Computed values

When Cr2F5 (C2/c) is measured, the Curie-Weiss temperature is -95 K (from the magnetic susceptibility). Within r2SCAN+U fit to orders, Cr2F5 [C2/c] is found to have a Curie-Weiss temperature by the fit to orders of -13 K.